Ag4P2S7 (C2/c): calculated and measured properties

Volume: calculated: r2SCAN+rVV10 20.71 Å³/atom; r²SCAN 21.41 Å³/atom; HSE06 22.15 Å³/atom | measured: 21.02 Å³/atom (diffraction)
Density: calculated: r²SCAN 4.28 g/cm³; r2SCAN+rVV10 4.43 g/cm³; HSE06 4.14 g/cm³ | measured: 4.36 g/cm³ (monoclinic, X-ray density, X-ray diffraction)